Formula  Space group  Case  Functional  Remark  Result  experimental value
C10H16O5  P1  at 0.5 GPa  rVV10  without LO-TO splitting  highest optical phonon frequency at Γ 3335 cm^-1  -
Ag5Al3  C2/m  -  r2SCAN meta-GGA  -  cell volume per atom 16.5 A^3/atom  -
orthorhombic Sc2Te2Se  Immm, orthorhombic  -  HSE06 hybrid DFT  doubtful  calculated min. direct gap 0.990 eV  -
Hf3IrPdIn3  P-6  -1% biaxial strain in the (11-20) plane  PET-OMat-S (machine-learned potential)  -  cell volume per atom 20.1 A^3/atom  -
monoclinic Bi2Sb2STe5  P2/m, monoclinic  -  r²SCAN+D3(BJ)  -  effective mass of electrons 0.12 m₀  -
monoclinic ScTaCoSi2  C2/m, monoclinic  -  AM05  -  electronic density of states near the Fermi level (within about 0.2 eV) 0.662 states/eV per atom  -
triclinic C6H2B2Cl2O4  P-1, triclinic  P = 6 GPa  r²SCAN+D3(BJ)  -  calculated bandgap 3.06 eV  -
monoclinic IrAuS4  P2/m, monoclinic  -  HSE06 hybrid DFT  -  effective mass of electrons 0.47 m₀  -
hexagonal niobium diselenide (NbSe2)  P63/mmc, hexagonal  -3% (0001) biaxial strain, out-of-plane dimension fixed  rev-vdW-DF2  -  electronic density of states near the Fermi level (within about 0.4 eV) 0.589 states/eV per atom; ΔE vs. the undeformed cell 24.70 meV atom⁻¹; half-trace of the in-plane stress tensor (compression negative) -6.419 GPa  -
rhombohedral Mg3WO6  R3, rhombohedral  -  r2SCAN meta-GGA  -  cell volume per atom 10.5 A^3/atom  -
rhombohedral Mg3Pt2Sn2  R-3m, rhombohedral  -  PET-OMat-S (machine-learned potential)  -  lowest optical phonon frequency at Γ (imaginary shown as negative) 46.61 cm^-1  -
tetragonal FeCo2Ni9  P4/mmm, tetragonal  -  DFT-LDA  -  electronic density of states near the Fermi level (within about 0.4 eV) 1.254 states/eV per atom; spin polarization around the Fermi energy -64.05 %; GH 116.0 GPa; Hill-averaged Young's modulus 302.0 GPa; C11 348.9 GPa; C12 206.7 GPa  -
orthorhombic Hf3Rh  Cmcm, orthorhombic  -  HSE06 hybrid DFT  -  electronic density of states near the Fermi level (within about 0.2 eV) 0.642 states/eV per atom; GH 35.35 GPa; Hill-averaged Young's modulus 97.49 GPa; Voigt-Reuss-Hill Poisson ratio ν_VRH 0.379; vL (polycrystal) 3.703 km s⁻¹; vt (polycrystal) 1.634 km s⁻¹  -
tetragonal Ir8Cu  I4/mmm, tetragonal  -  GFN1-xTB (tight binding)  -  lowest optical phonon frequency at Γ (imaginary shown as negative) -29.63 cm^-1  -
Ca3ZnO  Pm-3m  -  AM05  -  lowest optical phonon frequency at Γ (imaginary shown as negative) 123.0 cm^-1  -
tetragonal Cs2SI2Br4  I4/mmm, tetragonal  -  HSE06 hybrid DFT  -  crystallographic density Dx 4.149 g/cm³; mean nearest-neighbour distance 2.858 angstrom; lattice parameter a 8.053 angstrom; cell length c 10.75 angstrom; d_avg (I site to first-shell neighbours) 2.710 angstrom  -
orthorhombic TaAlGe  Cmcm, orthorhombic  -  DFT-LDA  -  electronic density of states near the Fermi level (within about 0.2 eV) 0.282 states/eV per atom  -
monoclinic PdInF6  C2/m, monoclinic  -  DFT (PBEsol)  doubtful: it includes the strain energy of another functional's geometry  ΔHf -1.76 eV per atom  -
monoclinic C16H10HgN4S4  C2, monoclinic  -  HSE06+D3  -  lattice parameter a 23.27 angstrom; lattice constant b 5.069 angstrom; cell length c 8.092 angstrom; crystallographic density Dx 2.159 g/cm³; mean nearest-neighbour distance 1.258 angstrom; β (conventional cell) 108.9 degrees  a = 23.066, b = 5.003, c = 8.022 Å (single crystal, 105 K, single-crystal diffraction, on the paper's own axes)
monoclinic CuCd2InS4  Cm, monoclinic  -  HSE12  -  calculated bandgap 1.50 eV  -
trigonal Sn5C3Ge2  P3m1, trigonal  -  rev-vdW-DF2  -  cell volume per atom 21.8 A^3/atom  -
tetragonal MnFe8Co3Ni4  P4mm, tetragonal  -  HSEsol  -  calculated bandgap 0.00 eV  -
monoclinic CsRbPdSe2  C2/m, monoclinic  ordering with C2/m symmetry, 71% of pairs unlike  HSE06 hybrid DFT  -  cell volume per atom 31.4 A^3/atom  -
tetragonal BaCu2P2  I4/mmm, tetragonal  -  v2-sregTM  -  electronic density of states near the Fermi level (within about 0.2 eV) 0.508 states/eV per atom  -
orthorhombic lithium oxide (Li2O)  Pnma, orthorhombic  (100)-plane biaxial strain: -3%  DFT (PBEsol)  -  cell volume per atom 7.3 A^3/atom  unstrained Li2O (Fm-3m): volume = 8.22 Å³/atom (diffraction)
rhombohedral Pt2Te3  R-3m, rhombohedral  -  HSE06+D3(BJ)  -  calculated bandgap 0.00 eV  -
triclinic C4H20B4Cl2N2O6  P-1, triclinic  P = 3 GPa  DFT-LDA  doubtful  hole conductivity effective mass (directional harmonic mean) 5.081 m₀  -
monoclinic Ru2CuAl6  C2/m, monoclinic  C2/m-type ordering  rev-vdW-DF2  doubtful: it includes the strain energy of another functional's geometry  energy difference ΔE with respect to the Immm ordered configuration -2.062 meV atom⁻¹  -
Ti2SnSe6  C2/m  -  rev-vdW-DF2  -  cell volume per atom 23.9 A^3/atom  -
MgYRh2Sn2  P-3m1  on the lattice of MgYRh2Ge2  r2SCAN meta-GGA  -  electronic density of states near the Fermi level (within about 0.2 eV) 0.383 states/eV per atom; GH 66.02 GPa; Hill-averaged Young's modulus 175.7 GPa; C11 318.0 GPa; C12 152.5 GPa; C13 124.6 GPa  -
monoclinic TaHfC2  C2/m, monoclinic  -  PET-MAD-S 1.6 (machine-learned potential)  -  cell volume per atom 11.7 A^3/atom  -
tetragonal Li4NpO5  I4/m, tetragonal  -  HSE06 hybrid DFT  -  largest on-site spin moment 0.975 μ_B  -